Simulation summary

strontium platinum fluoride SrPtF₆ (Fm3̄m, No. 225) by HSE06 -> cell parameter a 8.676 Å, crystallographic density Dx 4.034 g/cm³, mean nearest-neighbour distance 1.992 Å, shortest center-to-vertex distance in the Sr coordination polyhedron 2.405 Å, maximum distance from Sr to its first-shell neighbors 2.405 Å
Ga₄Al₃P₂As₅ (Imm2, No. 44) by r2SCAN -> cell parameter a 3.970 Å, length of lattice vector b 3.970 Å, unit-cell parameter c 39.23 Å, crystallographic density Dx 4.278 g/cm³, mean nearest-neighbour distance 2.421 Å
SrPdCu₄ intermetallic (P6̄m2, No. 187), (0001) plane strained biaxially by +1.5% by r2SCAN -> cell parameter a 5.313 Å, unit-cell parameter c 4.061 Å, crystallographic density Dx 7.496 g/cm³, mean nearest-neighbour distance 2.617 Å, shortest center-to-vertex distance in the Pd coordination polyhedron 2.575 Å, maximum distance from Pd to its first-shell neighbors 2.575 Å
titanium tin sulfide TiSn₃S₈ (P3m1, No. 156), -2% axial strain in the [11̄00] direction by r2SCAN+D3(BJ) -> cell parameter a 3.554 Å, unit-cell parameter c 23.75 Å, crystallographic density Dx 4.170 g/cm³, mean nearest-neighbour distance 2.508 Å, shortest center-to-vertex distance in the Ti coordination polyhedron 2.440 Å, maximum distance from Ti to its first-shell neighbors 2.467 Å
scandium tantalum cobalt silicide ScTaCoSi₂ (C2/m, No. 12), at 8 gigapascals by r2SCAN -> cell parameter a 9.376 Å, length of lattice vector b 3.820 Å, unit-cell parameter c 8.974 Å, crystallographic density Dx 8.029 g/cm³, mean nearest-neighbour distance 2.371 Å, shortest center-to-vertex distance in the Co coordination polyhedron 2.191 Å
silicon mononitride (Pnnm, No. 58), at 8 gigapascals by r2SCAN -> cell parameter a 4.663 Å, length of lattice vector b 7.079 Å, unit-cell parameter c 2.854 Å, crystallographic density Dx 2.967 g/cm³, mean nearest-neighbour distance 1.721 Å; vs lab value: SiN (phase not stated) at ambient pressure: density 3.17 g/cm³ (silicocyanogen, (Si2N2)x)
SrAg2Si2 (I4/mmm), -2% biaxial strain in the (001) plane by r2SCAN -> cell parameter a 4.302 Å, unit-cell parameter c 10.65 Å, crystallographic density Dx 6.059 g/cm³, mean nearest-neighbour distance 2.630 Å, shortest center-to-vertex distance in the Ag coordination polyhedron 2.622 Å, maximum distance from Ag to its first-shell neighbors 2.622 Å; vs lab value: unstrained SrAg2Si2 (I4/mmm): a = 4.38, c = 10.48 Å; unstrained SrAg2Si2 (ThCr2Si2 type, I4/mmm): density 5.94 g/cm³ (X-ray density, X-ray diffraction)
cobalt nickel antimonide CoNi₆Sb (P4/mmm, No. 123), (110) plane strained biaxially by +1% by r2SCAN -> cell parameter a 3.610 Å, unit-cell parameter c 7.238 Å, crystallographic density Dx 9.385 g/cm³, mean nearest-neighbour distance 2.490 Å, shortest center-to-vertex distance in the Ni coordination polyhedron 2.477 Å, maximum distance from Ni to its first-shell neighbors 2.637 Å
Ba₂SrY₃Ag₃In₃ (Imm2, No. 44) by r2SCAN -> cell parameter a 5.545 Å, length of lattice vector b 16.63 Å, unit-cell parameter c 7.721 Å, crystallographic density Dx 6.049 g/cm³, mean nearest-neighbour distance 3.291 Å
GaCoF6 (R-3), at 5 GPa by r2SCAN -> cell parameter a 4.706 Å, unit-cell parameter c 13.20 Å, crystallographic density Dx 4.774 g/cm³, mean nearest-neighbour distance 1.887 Å, shortest center-to-vertex distance in the Co coordination polyhedron 1.896 Å, maximum distance from Co to its first-shell neighbors 1.896 Å
Ag2AlFeCl6I2 (P1), spins ferromagnetic by r2SCAN -> cell parameter a 5.845 Å, length of lattice vector b 6.022 Å, unit-cell parameter c 21.73 Å, crystallographic density Dx 3.344 g/cm³, mean nearest-neighbour distance 2.308 Å
CrAu₅ intermetallic (Cmmm, No. 65), -3.6% axial strain in the [010] direction by PBEsol -> cell parameter a 4.142 Å, length of lattice vector b 11.82 Å, unit-cell parameter c 4.123 Å, crystallographic density Dx 17.05 g/cm³, mean nearest-neighbour distance 2.827 Å, shortest center-to-vertex distance in the Au coordination polyhedron 2.824 Å
ordered InGaS₀.₅Te₂.₅ (Cm, No. 8) by HSE06 -> cell parameter a 14.12 Å, length of lattice vector b 4.201 Å, unit-cell parameter c 12.26 Å, crystallographic density Dx 5.220 g/cm³, mean nearest-neighbour distance 2.599 Å, lattice parameter β (conventional cell) 114.6 °
ScTa₅ intermetallic (Cm, No. 8), at 1 gigapascals by PBEsol -> cell parameter a 11.19 Å, length of lattice vector b 2.739 Å, unit-cell parameter c 7.345 Å, crystallographic density Dx 14.35 g/cm³, mean nearest-neighbour distance 2.739 Å, mean distance d_avg of the 12 nearest atoms from the Ta site 2.975 Å
Ca₃Cu₃Ga₆Sn₂Si (C2, No. 5), at 6 gigapascals by r2SCAN -> cell parameter a 5.780 Å, length of lattice vector b 10.73 Å, unit-cell parameter c 9.229 Å, crystallographic density Dx 6.063 g/cm³, mean nearest-neighbour distance 2.580 Å, shortest center-to-vertex distance in the Ga coordination polyhedron 2.391 Å
Sc₆IrCo₅ intermetallic (Cmmm, No. 65), +4.5% axial strain in the [001] direction by PBEsol -> cell parameter a 4.315 Å, length of lattice vector b 12.94 Å, unit-cell parameter c 6.464 Å, crystallographic density Dx 6.965 g/cm³, mean nearest-neighbour distance 2.675 Å, shortest center-to-vertex distance in the Sc coordination polyhedron 2.669 Å